Computed values

When Pb2SnS2Te (P-3m1, trigonal) (at 6 gigapascals) is calculated with r2SCAN-L, the atomic volume is 26 Å³/atom.

When Sr2ZnO2Br2 (C2/m, monoclinic) is calculated with DFT (LDA), the atomic volume is 20 Å³/atom.

We ran DFT (r2SCAN) on LaAu5Zn (I-4m2) and found that its atomic volume is 20 Å³/atom.

We ran HISS on NaCaLaCl6 (P3) and found that its atomic volume is 24 Å³/atom.

When HfZrTa2Si2 (Cm, monoclinic) is calculated with DFT-PBEsol, the atomic volume is 17 Å³/atom.

When TiTaNb2W4 (C2/m) is calculated with PET-OMat-S (machine-learned potential), the atomic volume is 17 Å³/atom.

When H4NF (P63mc) is measured, the volume is 10.17 Å³/atom (diffraction). We ran DFT (LDA) on CsCl-type H4NF and found that its atomic volume is 5 Å³/atom.

When K2YBiSe4 (P2/m) is calculated with DFT-PBEsol, the atomic volume is 29 Å³/atom.

When In2B3AsBi4 (R3m, rhombohedral) is calculated with DFT-PBEsol, the atomic volume is 24 Å³/atom.

We ran rigid-ion Morse (force field) on MgZn2O3 (P3m1) and found that its atomic volume is 12 Å³/atom.

We ran DFT (LDA) on PdCuGa2 (Fm-3m, cubic) and found that its atomic volume is 13 Å³/atom.

When Sc7InN8 (Cmmm, orthorhombic) is calculated with PET-OMat-S (machine-learned potential), the atomic volume is 12 Å³/atom.

We ran r2SCAN+D3(BJ)+SOC on BaSc2AgZn (I4mm, tetragonal) and found that its atomic volume is 26 Å³/atom.

In the lab, unstrained CdS (P63mc) shows a volume of 25.12 Å³/atom (diffraction). When greenockite (cadmium sulfide) (uniaxially strained by +1% along [11-20]) is calculated with Stillinger-Weber (force field), the atomic volume is 25 Å³/atom.

We ran hybrid DFT (HSE06) on Mg2HgZn2O5 (R3m, rhombohedral) (at 12 gigapascals) and found that its atomic volume is 12 Å³/atom.

When WMnMoAl (F-43m, cubic) is calculated with DFT (r2SCAN), the atomic volume is 15 Å³/atom.